Calculated properties

DFT (LDA) predicts that NiSi (Pmmn) has a DOS within ~0.4 eV of E_F of 0.276 states/eV per atom.
WC predicts that a (001) surface slab of Ag (film thickness ~10 Å) has a DOS within ~0.2 eV of E_F of 0.256 states/eV per atom.
PBEsol+D3(BJ) gives P substituting for O (site 6 of 6) in InGa3O6 (Cm) (1 in 18) a total spin moment per cell of 1 μB and a maximum atom-resolved spin moment of 0.283 μB.
DFT-PBEsol gives face-centered cubic Ni a Fermi-level density of states of 1.617 states/eV per atom, a mean Fermi velocity ⟨v_F⟩ of 3.009 10⁵ m/s, a spin polarization around the Fermi energy of -79.77 % and a maximum atom-resolved spin moment of 0.695 μB. Experimentally, it has an ordered moment of 0.62 μB (for Ni, neutron scattering).
DFT-PBEsol predicts that the neutral lead vacancy (VPb) in MgPb2S2Se (C2/m) (30-atom supercell, elemental reference states) (remark: doubtful: it includes the strain energy of another functional's geometry) has a formation energy E_f of 2.13 eV.
DFT-PBE predicts that the (100) surface of LiP5 (Pna21) (15.8 Å film) (remark: doubtful: the cells may differ in a second way, such as a distortion that only some of them made, so their differences needn't come from the stated change) has a specific surface energy of 0.64 J/m².
DFT-PBEsol gives an alpha-Zr(11-20) slab (P63/mmc) (4.8 Å thick film) a specific surface energy of 1.82 J/m². When Zr (α (hcp), P63/mmc) is measured, the mean surface energy is 1.9 J/m².
DFT-PBE predicts that a Ga3PAs2(100) slab (Imm2) (8.0 Å thick film) has a specific surface energy of 0.60 J/m².